{"formula": "SrCu6F8", "sg": "No. 148", "case": "under biaxial strain of +0.75% in the (0001) plane", "xc": "r2SCAN", "remark": "doubtful", "hole mass (harmonic mean over directions) [m_e]": 5.374}
{"formula": "CFN", "sg": "No. 44", "case": "under 2 GPa pressure", "xc": "LDA", "mean electron effective mass [m_e]": 0.88}
{"formula": "Ba2PbTe3", "sg": "No. 164", "xc": "mBEEF", "formation energy [eV/atom]": -1.5}
{"formula": "Y3LuC3", "sg": "No. 9", "xc": "AM05", "mean electron effective mass [m_e]": 0.15}
{"formula": "Rb2MoOCl5", "sg": "No. 107", "xc": "PBEsol", "formation energy [eV/atom]": -1.6}
{"formula": "MgMnW2O8", "sg": "No. 3", "case": "ferromagnetic alignment", "xc": "PBEsol+U", "remark": "doubtful: the cell isn't fully relaxed", "volume [Å³/atom]": 11}
{"formula": "SnGe3Si6", "sg": "Imm2", "xc": "GFN1-xTB (tight binding)", "volume [Å³/atom]": 23}
{"formula": "Sr4TeSe3", "sg": "No. 74", "xc": "HSE06", "volume [Å³/atom]": 33}
{"formula": "LaSnO2Br", "sg": "No. 42", "xc": "N12", "calculated band gap [eV]": 2.1}
{"formula": "V4Au", "sg": "No. 69", "xc": "r2SCAN", "volume [Å³/atom]": 14}
{"formula": "NpPd5Al2", "sg": "I4/mmm", "xc": "HSE06", "remark": "not the ground state", "calculated band gap [eV]": 0.0, "measured": "band gap = 0 eV (ZrNi2Al5 type, a metal, no gap)"}
{"formula": "Ag5Au3", "sg": "No. 123", "xc": "PET-MAD-S 1.6 (machine-learned potential)", "formation energy [eV/atom]": 0.0}
{"formula": "Y3Sc3RhPbSi", "sg": "No. 174", "case": "under biaxial strain of -1.2% in the (0001) plane", "xc": "PBEsol", "remark": "doubtful: the average over energy may be far from the value at the Fermi level itself, and can even change the other way", "density of states within about 0.2 eV of the Fermi level [states/eV per atom]": 1.024}
{"formula": "Cs2Sr2PAs", "sg": "No. 99", "case": "-2.25% equibiaxial strain in (001), other strain components zero", "xc": "PBEsol+D3(BJ)", "calculated smallest direct gap [eV]": 1.213}
{"formula": "TaSbRh6", "sg": "No. 123", "xc": "HSE06", "density of states within about 0.2 eV of the Fermi level [states/eV per atom]": 0.395}
{"formula": "LaMnGe", "sg": "P4/nmm", "case": "+2% uniaxial strain along [001]", "xc": "r²SCAN+SOC", "net magnetic moment [μB/atom]": 1.0}
{"formula": "TiNbAlC", "sg": "P-3m1", "case": "P-3m1 order with 17% unlike pairs", "xc": "WC", "remark": "doubtful: it includes the strain energy of another functional's geometry", "formation energy [eV/atom]": -0.7}
{"formula": "Sc3Ag2In", "sg": "No. 123", "xc": "BEEF-vdW", "volume [Å³/atom]": 21}
{"formula": "Mg5CoS6", "sg": "No. 12", "xc": "PBEsol", "volume [Å³/atom]": 17}
{"formula": "Mg3P2", "sg": "No. 12", "xc": "HSE06", "volume [Å³/atom]": 20, "measured": "Mg3P2 (Pn-3m): volume = 20.75 Å³/atom (diffraction)"}
{"formula": "Mg2SnS4", "sg": "No. 121", "xc": "GLLB-SC", "calculated band gap [eV]": 4.6, "measured": "Mg2SnS4 (orthorhombic, Pnma): band gap = 2.05 eV (approximate)"}
{"formula": "KMg4As3", "sg": "No. 166", "case": "in the unit cell of KMg4Sb3", "xc": "HSEsol", "calculated smallest direct gap [eV]": 0.813}
{"formula": "Ba2Ni3O5", "sg": "No. 65", "xc": "PBEsol", "volume [Å³/atom]": 14}
{"formula": "Cs4Au2PBi", "sg": "Amm2", "case": "on the lattice of Cs4Ag2PBi", "xc": "HSE06", "calculated band gap [eV]": 1.5}